Calculations on C$_4$TaTi$_3$ (space group Cmmm, No. 65) with r2SCAN, from the Fermi surface yield a directionally averaged Drude plasma energy of 5.30 eV. With r2SCAN, we obtain for a (10-14)-oriented surface of ErNi3Al9 (space group R32) (no spin) a surface energy of 1.78 J m-2. With r2SCAN, we obtain for Ca$_3$N$_3$V (space group Cmcm, No. 63) a volume of 15.8 Å³ per atom. Experiment gives Ca3N3V (Cmcm) a volume of 16.04 Å³/atom (diffraction). Calculations on GePtTe (space group P2$_1$3, No. 198) with strained cells' stresses (r2SCAN) yield a P-wave modulus M as provided to AMSET of 220 GPa. Calculations on a Ni$_3$Pd$_4$(10$\bar{1}$7) slab (space group R$\bar{3}$m, No. 166) with r2SCAN yield a surface energy of 1.59 J m-2. Calculations on MnO$_6$Si$_2$ (space group P4$_2$/mnm, No. 136) with r2SCAN+U yield a heat of formation of -2.59 eV atom⁻¹. Calculations on a N$_2$ScTi$_2$(105) slab (space group Immm, No. 71) with r2SCAN yield a surface energy of 1.85 J m-2. Calculations on Cd$_5$S$_4$Te (space group I$\bar{4}$m2, No. 119) with r2SCAN+rVV10 yield a phononic thermal conductivity κ$_{ph}$ parallel to the crystallographic a axis at 300 K from the BTE at the r2SCAN level of 3.99 W/m·K, a BTE-calculated b-direction phonon thermal conductivity κ$_{ph}$ at 300 K in r2SCAN of 3.99 W/m·K, a c-axis κ$_{lat}$ at 300 K from first-principles Boltzmann transport (r²SCAN) of 2.46 W/m·K, a Λ at κ$_{cum}$/κ$_L$ = 0.5 (r2SCAN phonon BTE, 300 K) of 29.8 nm, an isotope-pure κ$_{ph}$ at T = 300 K, averaged over directions (BTE, r2SCAN) of 3.55 W/m·K and a four-phonon contribution to the total scattering rate of heat-carrying phonons at 300 K (BTE, r2SCAN) of 28.9 %. With r2SCAN, we obtain for an AsInTeZn(11$\bar{2}$0) slab (space group R3m, No. 160) a surface energy of 0.45 J m-2. Calculations on CaLaCu4 (space group Immm) with r2SCAN yield a ρ(300 K) for 8 nm × 8 nm wire (r2SCAN, SOC-corrected where applicable) of 31.1 μΩ cm, a Drude relaxation time at 300 K (r2SCAN, with any spin-orbit correction) of 9.4 fs, a phonon contribution to the resistivity at 77 K from Ziman's formula with the r2SCAN functional and any spin-orbit coupling (SOC) correction of 5.38 μΩ cm, a bare plasma frequency from the r2SCAN functional, after any correction for spin-orbit effects of 4.44 eV, a temperature coefficient of the phonon-limited resistivity at 300 K (r2SCAN, with any spin-orbit correction) of 0.346 % per K and a maximum-to-minimum directional resistivity ratio from r2SCAN with any spin-orbit coupling correction of 1.90. Calculations on Al$_6$Cd$_4$O$_{13}$ (space group I$\bar{4}$3m, No. 217) with HSE06 yield a calculated band gap of 3.92 eV. With r2SCAN+rVV10, we obtain for NaNd(CO3)2 (space group Pmc21) a max. AOFM for longitudinal acoustic waves of 1.07 10⁻¹⁵ s³/kg, a maximum n⁷p²/(ρv) for Brillouin scattering of 57.0 10⁻⁹ m² s/kg, a dn_avg/dP of 3.41 10⁻³ per GPa and a maximum stress-optic coefficient of 5.40 per TPa. Calculations on a (110) slab of copper(I) tetracyanoborate (CuBC$_4$N$_4$) (space group P$\bar{4}$3m, No. 215) with r2SCAN yield an ionisation energy of 7.28 eV. With r2SCAN, we obtain for a Ga$_2$Mn$_6$Sn$_4$Th(11$\bar{2}$2) slab (space group P6/mmm, No. 191) a surface energy of 1.12 J m-2. With r2SCANh, we obtain for Bi$_2$O$_5$Ti (space group Cmc2$_1$, No. 36) an ε$_∞$ of 4.81, a frequency of the softest optical mode at the Brillouin-zone center of 58 cm^-1 and a wavenumber of the highest vibrational mode at the Brillouin zone center with TO–LO splitting of 897 cm^-1. Calculations on Ag$_2$CsKTe$_2$ (space group P$\bar{3}$m1, No. 164) (temperature: 300, bands: hse06, carriers: holes, doping: 19) with r2SCAN's bands fitted to HSE06's (with spin-orbit coupling) yield a HSE06+SOC band gap of the bands used of 1.25 eV. With r2SCAN, we obtain for a Bi$_2$Lu$_6$Rh(21$\bar{3}$0) slab (space group P$\bar{6}$2m, No. 189) a surface energy of 0.98 J m-2. Calculations on AlPd$_6$Se$_2$ (space group I$\bar{4}$m2, No. 119) with r2SCAN yield a volumetric mass density of 8.75 g/cm³, an energy above the convex hull of competing phases of 44 meV per atom, a crystal binding energy relative to isolated atoms of 4.12 eV atom⁻¹ and a DOS(E$_F$) of 0.43 per eV per atom. Calculations on Cu$_2$GeS$_2$Te$_2$Zn (space group C2, No. 5) with HSE06 with spin-orbit coupling where it matters, over all directions yield an average electron effective mass of 0.23 m0. With r2SCAN+rVV10, we obtain for a HfS$_2$SeTl$_2$(10$\bar{3}$) slab (space group P2$_1$/m, No. 11) a surface energy of 0.29 J m-2. With HSE06, we obtain for Hg3SbBr2Cl (space group Pm) (carriers: both) a minimum vertical separation between the two lowest conduction bands near the CBM (HSE06) of 0.79 eV, a min[E$_{CB2}$(k) − E$_{CB1}$(k)] for k near the CBM (HSE06, up to 5 eV) of 0.79 eV, a m$_h$* in the lightest direction (HSE06) of 0.09 m0, a largest principal hole effective mass (HSE06) of 2.44 m0, a density of states effective mass of holes calculated with the HSE06 hybrid functional of 0.59 m0 and an assured hole density-of-states effective mass (HSE06) of 0.59 m0. With r2SCAN+U, we obtain for triclinic nickel metavanadate (remark: without scattering by spins) a BTE-calculated LTC along the a axis at 300 K using r2SCAN+U of 6.19 W/m·K, a b-axis κ$_L$ at 300 K from the phonon BTE with r2SCAN+U of 5.47 W/m·K, a lattice thermal conductivity along the c axis at 300 K (BTE, r2SCAN+U) of 5.88 W/m·K, a largest principal value of the r2SCAN+U BTE lattice thermal conductivity tensor at 300 K of 6.80 W/m·K and an orientation-averaged κ$_{ph}$ at 300 K with all elements monoisotopic (Boltzmann transport, r2SCAN with a Hubbard U correction) of 5.80 W/m·K. With r2SCAN, we obtain for 211 MAX phase AlCNb$_2$ a hyperbolic bandwidth of 0.00 eV, a CIELAB chroma C*$_{ab}$ of 6, a CIELAB L* of 72, a CIELAB a* of 6, a b* of -2 and a lowest principal plasma energy of 2.41 eV. With r2SCAN, we obtain for GeNb$_2$O$_6$ (space group C2/c, No. 15) a volumetric mass density of 5.16 g/cm³, an energy above the convex hull of competing phases of 22 meV per atom and a crystal binding energy relative to isolated atoms of 6.26 eV atom⁻¹.